DFT results

compound	space group	case	functional	remark	calculated band gap E_g [eV]	experiment
Cs2PbSnBr6	P4/mmm	-1.2% biaxial strain in the (110) plane	PBE0	-	2.4	-
Ge9SnSi2	Cm	+4.5% uniaxial strain along [010]	r²SCAN	-	0.0	-
As3 Ga4 P1	Amm2, #38	under biaxial strain of -3% in the (001) plane	r²SCAN	-	1.3	As3 Ga4 P1 (alloy, F-43m): band gap 1.72 eV (film, photoluminescence)
MgZnO2 (magnesium zinc oxide)	P-6m2, #187	under biaxial strain of -0.75% in the (10-10) plane	r²SCAN+D3(BJ)	-	1.8	Mg0.5Zn0.5O (alloy): band gap 4.5 eV (film)
LaScHf2O7 (lanthanum scandium hafnium oxide)	C2, #5	+1.6% [010] uniaxial strain	DFT-LDA	-	4.0	-
B2 cesium bromide	-	-	GGA-PBE	-	4.3	band gap 7.3 eV (CsCl type, mostly low-temperature values)
W2Nb2C3 (tungsten niobium carbide)	I4/mmm, #139	-	DFT-LDA	-	0.0	-
Cs2 La1 Te6 Y1 Zn2	C2/m, #12	+2% [001] uniaxial strain	HSE	-	2.3	-
Sr2ZrSnO6	P4/mmm	-	optB88-vdW	-	2.5	-
Al2 As4 Ga3 Sb1	R3m, #160	-	HSE	-	0.6	-
CdZn2O3	Imm2	+1.5% biaxial strain in the (001) plane	GGA-PBEsol	doubtful: the gap is so narrow that the bands may be crossed or inverted	0.1	-
Ge2 S1 Se1	Pmn2_1, #31	-	GW (G₀W₀@PBE)	-	1.1	Ge2 S1 Se1 (alloy, Pnma): band gap 1.28 eV (optical absorption)
Co2Ni2SiGe	P3m1	-	TPSS	-	0.0	-
CuCr4VS8 (copper chromium vanadium sulfide)	F-43m, #216	under biaxial strain of +3% in the (001) plane	GGA-PBE	not the ground state	0.4	-
Sr2TiRuO6 (strontium titanium ruthenium oxide)	P4/mmm, #123	-	HSEsol	-	0.0	-
sulvanite-type copper tantalum sulfide	P-43m, #215	-	GGA-PBEsol	-	1.9	optical gap 2.7 eV (at an unstated temperature, by optical absorption)
alpha-Zn3P2	P42/nmc	-3% uniaxial strain along [110]	PBE+D3(BJ)	-	0.2	unstrained Zn3P2 (P42/nmc): band gap 1.5 eV
Ge2 N4 Si1	P2_1/m, #11	+2% [001] uniaxial strain	PBE0@PBE	-	4.7	-
As1 In2 N1	R3m, #160	under biaxial strain of -3% in the (0001) plane	GGA-PBEsol	-	0.0	-
lithium orthotellurate	R-3, #148	under biaxial strain of +1.2% in the (0001) plane	GGA-PBEsol	-	3.1	-
PbFCl-type SrFCl	-	-	HSE	-	7.4	-
Co3 Ge1 Si2 Ti3	P-62m, #189	under biaxial strain of -1.6% in the (0001) plane	GGA-PBE	-	0.0	-
O8 Si3 Sn1	Immm, #71	-	HSE	-	5.4	-
Ge5 Si1 Sn2	P3m1, #156	-2.4% biaxial strain parallel to (0001), zero out-of-plane strain	GGA-PBEsol	-	0.0	-